Calculated properties

A sheet of ordered In0.75Ga0.25Se0.75S0.25 in No. 6 (2-layer-thick film) was studied in LDA, where its E_vac − E_VBM equals 5.74 eV.
Within LDA, a sheet of alpha-SnSe in Pnma (2 layers) is found to have an E_vac − E_VBM of 4.64 eV. In the lab, SnSe (orthorhombic (GeS-type, Pnma)) shows an ionisation energy of 4.92 eV ((100) face, XPS secondary cut-off).
Within HSE06, the (11-20) face of ordered LiZnP0.5As0.5 in No. 160 (t_film = 4.1 Å) is found to have an E_vac − E_VBM of 4.59 eV.
Within LDA+U, the (100) face of ordered SrHf0.5Ti0.5O3 in No. 87 (t_film = 8.4 Å) is found to have an E_vac − E_VBM of 6.18 eV.
The (001) face of baddeleyite-type TiO2 (t_film = 10.0 Å) was studied in PBE, where its E_vac − E_VBM equals 7.62 eV. When TiO2 (P42/mnm) is measured, the ionisation energy is 7.36 eV (single crystal, (001) face, photoelectron spectroscopy).
Within PBE+D3, a sheet of Sb2S3 in No. 166 (number of layers: 1) is found to have an E_vac − E_VBM of 5.68 eV.
The (010) face of CdCoF4 in No. 65 (t_film = 6.9 Å) was studied in RPBE, where its E_vac − E_VBM equals 5.44 eV.
Within PBEsol+D3(BJ), the (100) face of Ga2AlAs3 in No. 44 (t_film = 8.1 Å) is found to have an E_vac − E_VBM of 5.05 eV.
Within WC, the (11-20) surface of MgCdSSe in R3m (4.2 Å film) is found to have an E_vac − E_VBM of 6.30 eV.
The (001) face of rock-salt LiCl (t_film = 7.6 Å) was studied in HSEsol, where its E_vac − E_VBM equals 8.01 eV.
A sheet of BiSb3Te6 in No. 8 (number of layers: 1) was studied in PBE+D3(BJ), where its E_vac − E_VBM equals 5.00 eV.
The (100) face of Lu2Si3N4O3 in No. 113 (t_film = 3.8 Å) was studied in r²SCAN, where its E_vac − E_VBM equals 5.39 eV.
A (110) film of GaSb (film thickness ~11 Å) was studied in HSE06@PBE, where its E_vac − E_VBM equals 4.76 eV.
A sheet of ordered As2Se2.5S0.5 was studied in PBE, where its E_vac − E_VBM equals 5.55 eV.
Within PBEsol, the (100) face of YNbO4 in No. 4 (t_film = 15.3 Å) is found to have an E_vac − E_VBM of 6.84 eV.
The (001) face of beta-ZnP2 (t_film = 3.7 Å) was studied in HSE06@PBE, where its E_vac − E_VBM equals 5.75 eV.
A (10-10) film of AlAs (thickness ≈ 14 Å, P substituted for the outermost As) was studied in PBEsol, where its E_vac − E_VBM equals 5.49 eV.
A sheet of SnPtS2Se2 in No. 10 (number of layers: 1) was studied in r²SCAN+rVV10, where its E_vac − E_VBM equals 6.27 eV.
The (110) face of GaP (t_film = 17.5 Å) was studied in PBE, where its E_vac − E_VBM equals 5.29 eV. Measurements on the (110) surface of GaP (F-43m) find an ionisation energy of 6.01 eV ((110) face).
The (0001) face of phenacite-type Ge3N4 (t_film = 7.8 Å) was studied in HSE06@PBE, where its E_vac − E_VBM equals 6.78 eV.
Within HSE06@PBE, the (010) face of ordered Ga0.75Al0.25N in No. 8 (t_film = 7.9 Å) is found to have an E_vac − E_VBM of 6.66 eV.
The (11-20) face of ordered MgS0.5Se0.5 in No. 160 (t_film = 8.3 Å) was studied in LDA, where its E_vac − E_VBM equals 6.45 eV.
The (001) face of rock-salt AgCl in No. 225 (t_film = 8.4 Å) was studied in r²SCAN, where its E_vac − E_VBM equals 5.78 eV. Experiment gives AgCl (Fm-3m) an ionisation energy of 6 eV (photoemission threshold).
Within PBE+D3, a sheet of Sb2Se3 in No. 62 (number of layers: 1) is found to have an E_vac − E_VBM of 5.32 eV. Experiment gives Sb2Se3 (orthorhombic, Pbnm setting, Pnma) an ionisation energy of 5.13 eV ((100) face, XPS valence band edge and secondary electron cut-off).